Calculated properties

compound & symmetry & case & experiment & theory & remark & result \\
\hline
YAgO2 & No. 166 & - & - & DFT-r2SCAN & - & modulus of elasticity in shear 30.9 GPa; Young's modulus (Y) 85.2 GPa \\
LaCuAsO & P4/nmm & - & - & DFT-r2SCAN & - & energy width ΔE of the transparent range above the lowest plasmon resonance 0.56 eV; photon-energy span of the hyperbolic band 0.71 eV; CIE 1976 a,b chroma 5; CIELAB lightness 59; CIELAB a* -3; CIELAB b* -3 \\
WMoS4 & Pmmn & - & - & HSE06+D3 & - & volume 16.7 Å³/atom \\
Rb2AgInSb2 & Ibam & - & - & r²SCAN+rVV10 & - & bulk modulus B 25 GPa \\
CdBe3Te4 & I-42m & - & - & DFT-r2SCAN & - & enthalpy of formation -0.45 eV/atom \\
Sn3Ge & P-4m2 & (111) surface & - & DFT-r2SCAN & - & surface energy σ 0.72 J/m2 \\
BeAl3 & Pm-3m & - & - & DFT-PBEsol & - & net magnetization 0.00 μB/atom \\
Rb3K3BaHfNb6O21 & No. 1 & - & - & DFT-r2SCAN & - & maximum thickness-mode coupling k_t² for longitudinal bulk acoustic waves 48.9 %; maximum longitudinal piezoelectric strain coefficient 136.3 pC/N; largest e_33 over all crystal orientations 7.84 C/m²; largest transverse piezoelectric stress coefficient e31,f of a film clamped in plane 10.58 C/m²; largest g_33 over all crystal orientations 111.6 mV m/N; maximum piezoelectric energy-harvesting FOM (e31,f)²/(ε_0ε_r) 87.8 GPa \\
YHfN2 & No. 59 & - & - & DFT-r2SCAN & - & bulk modulus B 221 GPa \\
Mg3Be12Al2N12 & No. 162 & - & - & DFT-HSE06 & - & density 3.14 g/cm3; energy above the lowest-energy combination of other phases 72 meV/atom \\
Bi2Ti2O7 & Ima2 & - & - & r²SCANh & - & volume 12.9 Å³/atom \\
CsCuGeSe3 & P4212 & - & - & DFT-HSE06 & - & net magnetization 0.00 μB/atom \\
CAsOF7 & P1 & - & - & r²SCAN+rVV10 & - & density 3.12 g/cm3; cohesive energy E_c 4.03 eV/atom \\
VW2Se2S2 & P-1 & - & - & DFT-HSE06 & - & calculated lowest direct bandgap 0.76 eV \\
Cu3Au3Ta2Te8 & No. 160 & temperature: 900, bands: hse06, carriers: electrons, doping: 19 & - & r²SCAN's bands fitted to HSE06's (with spin-orbit coupling) & - & band-gap energy of the bands employed, from HSE06 with spin-orbit coupling (SOC) 1.54 eV \\
Be3SiAs2Te2 & No. 115 & - & - & an optimally tuned hybrid with spin-orbit coupling & - & calculated energy gap 1.56 eV \\
Li3GaH & No. 221 & spin-orbit: if heavy & - & phonons alone in r²SCAN, at 300 K & - & phonon-limited electrical resistivity at room temperature 19.35 μΩ·cm; electron MFP at room temperature (r²SCAN, incl. SOC correction if any) 7.0 nm \\
HfTaCN(10-12) slab & No. 164 & - & - & DFT-r2SCAN & - & surface energy σ 2.48 J/m2 \\
MnSb2S4 & No. 166 & - & MnSb2S4 (Pnma): volume 22.45 Å³/atom (diffraction) & r²SCAN+rVV10 & - & volume 22.3 Å³/atom \\
K4Ga4Sn12Ge7 & No. 218 & temperature: 300 & - & DFT-r2SCAN & - & r2SCAN-BTE phonon thermal conductivity at room temperature, maximised over all directions 1.14 W/(m K); isotopically pure average lattice thermal conductivity at room temperature (r2SCAN, BTE) 1.15 W/(m K); 4ph share of heat-carrying phonon scattering at room temperature in r2SCAN 17 %; cutoff MFP giving half of the total lattice thermal conductivity at room temperature by the BTE with the r2SCAN meta-GGA 62.3 nm; κ_L along a at room temperature (BTE, r2SCAN) 1.14 W/(m K); r2SCAN lattice thermal conductivity κ_L in the b direction at room temperature from the phonon Boltzmann equation 1.14 W/(m K) \\
TlTiVO5 & No. 33 & temperature: 300, mass of: Tl, mass: 39.0 & - & Boltzmann equation in r²SCAN+U, with Tl's mass set to 39 & - & κ_C/(κ_P + κ_C) at room temperature (phonon BTE, r2SCAN+U, mass substitution on one element) 66.89 %; τ_4ph⁻¹/τ_tot⁻¹ of heat-carrying modes (300 K, BTE, r²SCAN+U, modified mass for one element) 16.9 %; κ-weighted median phonon MFP at room temperature with mass substitution on one element (Boltzmann transport, r2SCAN with Hubbard U) 5.8 nm; κ_L along a at room temperature (r2SCAN+U BTE, one element's mass changed) 0.92 W/(m K); lattice thermal conductivity along the b axis at room temperature (BTE, r2SCAN+U) with the atomic mass of one element modified 1.00 W/(m K); c-axis lattice thermal conductivity at room temperature from the Boltzmann transport equation in r2SCAN+U with the atomic mass of one element modified 1.06 W/(m K) \\
beta-copper(I) thiocyanate & No. 160 & - & CuSCN (orthorhombic, Pbca): density 2.98 g/cm³; CuSCN (rhombohedral beta-CuSCN, R3m): smallest direct gap 3.84 eV (film, UV-vis absorption) & DFT-HSE06 & - & calculated lowest direct bandgap 3.67 eV; density 2.81 g/cm3; energy above the lowest-energy combination of other phases 257 meV/atom \\
sodium nitride (Na3N) & No. 62 & - & - & DFT-r2SCAN & - & fraction of the positive contribution to thermal expansion canceled by modes with negative Grüneisen parameters at room temperature (r2SCAN) 0.00 %; α_V/3 at room temperature (r2SCAN, full QHA) 48.1 ×10⁻⁶ K⁻¹; Young's modulus × (r2SCAN average linear CTE at room temperature)² 65.2 J/(m³ K²) \\
W2Si3As3SeS3(10-13) slab & No. 174 & - & - & r²SCAN+D4 & may be polar & surface energy σ 0.92 J/m2 \\
tungsten dioxide (WO2) & No. 11 & - & - & DFT-r2SCAN & - & net magnetization 0.00 μB/atom \\
In2GeCl6 & Fm-3m & - & - & DFT-HSE06 & - & calculated lowest direct bandgap 3.04 eV; calculated fundamental gap including spin–orbit effects 1.77 eV \\
Cs4BeBiSb & No. 160 & temperature: 300 & - & Boltzmann equation in r²SCAN+rVV10 & - & r²SCAN+rVV10 κ_l,avg at room temperature 0.47 W/(m K); lowest directional κ_L at room temperature (r2SCAN, phonon BTE) 0.47 W/(m K); max/min LTC anisotropy at room temperature (DFT-r2SCAN + BTE) 1.01; average phonon broadening relative to mode frequency at room temperature from the BTE with the r2SCAN functional 4.36 %; Wigner coherence term as a fraction of the total lattice thermal conductivity at room temperature (r2SCAN, Boltzmann transport) 14.52 % \\
Cs2NaErF6(1 1 0) slab & No. 225 & - & - & DFT-r2SCAN & - & surface energy σ 0.40 J/m2 \\
LiCuO2 & No. 12 & temperature: 300 & - & r²SCAN+U & - & lattice thermal conductivity along the most conductive direction at room temperature (BTE, r2SCAN+U) 33.22 W/(m K); orientation-averaged κ_ph at room temperature with all elements monoisotopic (Boltzmann transport, r2SCAN with a Hubbard U correction) 15.72 W/(m K); relative weight of four-phonon processes in the scattering of heat-conducting phonons at room temperature (r2SCAN+U Boltzmann transport) 15.0 %; thermal-conductivity-weighted median phonon mean free path Λ_50 at room temperature (Boltzmann transport, r2SCAN with Hubbard U) 15.7 nm; lattice thermal conductivity along the a axis at room temperature from the Boltzmann transport equation with r2SCAN+U 6.11 W/(m K); b-axis lattice thermal conductivity κ_l at room temperature from Boltzmann transport theory at the r²SCAN+U level 33.22 W/(m K) \\
Sc2GaAl5 & P4/mmm & (111) surface & - & r²SCAN+rVV10 & - & WF 4.07 eV \\
BaMoO3 & No. 194 & - & - & DFT-r2SCAN & - & bulk modulus B 137 GPa \\
Ti4MoC5 & No. 87 & spin-orbit: if heavy & - & anisotropic Eliashberg theory in r²SCAN & - & anisotropic Migdal–Eliashberg critical temperature T_c (r²SCAN, SOC-corrected where applicable) 6.3 K \\